Calculated properties

crystal, space group, case, theory, remark, result, measured
WTiV2Si4, Pmm2, -, RPBE, doubtful: it includes the strain energy of another functional's geometry, E_form -0.27 eV per atom, -
RbI, P63/mmc, "at 1 GPa, started as wurtzite", GW (G0W0@PBE), -, calculated lowest direct bandgap 5.956 eV, "RbI (rocksalt, Fm-3m) at ambient pressure: band gap 6.1 eV"
Ba3ScFeO6, R-3c, -, PBE+U, -, magnetic moment per atom 0.00 Bohr magnetons per atom, -
NbAl2, I4/mmm, at 6 gigapascals, LDA, -, N(E) within ~0.2 eV of EF 0.696 states/eV per atom; mean Fermi speed 4.572 10⁵ m/s, -
GeSi2, C2/m, -3% [100] uniaxial strain, PBE, -, cell volume per atom 21.2 A^3/atom, -
titanium dioxide-II, Pbcn, -1% [010] uniaxial strain, PBE, -, largest Ti–ligand distance in the first coordination shell 2.112 Å; mean transverse strain ε_trans 0.292 %, -
ordered GaTe0.25Se0.5S0.25, P3m1, -, PBEsol0, -, calculated lowest direct bandgap 1.757 eV, -
CdSnO3, R3m, -, PBE, doubtful: it includes the strain energy of another functional's geometry, E_form -1.08 eV per atom, -
FeCo3PtNi3, P-4m2, +0.8% [001] uniaxial strain, PBE, -, magnetic moment per atom 1.24 Bohr magnetons per atom, -
ordered Ga0.5Al0.5Sb, Cm, [100]–[010] shear strain: +6.75%, PBE, -, me* 0.03 m_e, -
Tl3NbSe4, I-43m, +2% biaxial (110) strain at constant perpendicular cell length, SevenNet-0 (machine-learned potential), -, strain energy 2.331 meV atom⁻¹; average in-plane stress (tensile positive) 0.559 GPa, -
orthorhombic chromium monoboride, -, "ε = +2% along [010], all other strain components zero", PBEsol, -, N(E) within ~0.2 eV of EF 0.686 states/eV per atom; mean Fermi speed 3.331 10⁵ m/s; strain energy 6.078 meV atom⁻¹; uniaxial normal stress (compression negative) 11.77 GPa, -
TiC2O6, C222, -, optB88-vdW, -, calculated lowest direct bandgap 2.728 eV, -
TaTi2N3, P-6m2, -, MACE-MPA-0 (machine-learned potential), -, Hill-averaged shear modulus GH 133.0 GPa; Young's modulus (Voigt–Reuss–Hill average) 349.8 GPa; elastic stiffness constant C11 608.9 GPa; elastic stiffness constant C12 203.9 GPa; elastic stiffness constant C13 125.4 GPa; elastic stiffness constant C33 704.2 GPa, -
ordered Hf0.8Ti0.2N, I4/mmm, "(001) biaxial strain, ε = -0.5%", PBEsol, -, cell volume per atom 10.9 A^3/atom, -
ZrTiSeS3O2, -, freestanding sheet, LDA, -, calculated lowest direct bandgap 0.579 eV, -
Hf5TaN6, Amm2, "(001) biaxial strain, ε = +1.6%", LDA, -, N(E) within ~0.4 eV of EF 0.299 states/eV per atom, -
ordered Ga0.25Al0.75N, C2/m, "(001) biaxial strain, ε = -1%", PBEsol, -, calculated E_gap 2.84 eV, "Ga0.25Al0.75N (alloy, P63mc): band gap 5.2 eV (film, doped, 295 K, photoluminescence)"
boron nitride, P-6m2, -, r2SCAN+rVV10, -, lowest ω_opt(Γ) (< 0 if imaginary) 54.96 1/cm, -
IrCoAl2, P4/mmm, +3.6% [001] uniaxial strain, CHGNet 0.3.0 (machine-learned potential), -, cell volume per atom 12.8 A^3/atom, -
Cs2Te3, Cmc21, -, r²SCAN, -, cell volume per atom 46.7 A^3/atom, -
Co9Cu5, P3m1, -, r²SCAN, -, N(E) within ~0.4 eV of EF 0.667 states/eV per atom; spin polarisation of the electronic states near the Fermi level -58.76 %; max. atomic spin moment ms 1.901 μ_B, -
zirconium nitride fluoride, P4/nmm, -, PBEsol, -, ΔE vs. F-43m order -142.4 meV atom⁻¹, -
FeAg, R-3m, "(10-10) biaxial strain, ε = +1.6%", LDA, -, calculated E_gap 0.00 eV, -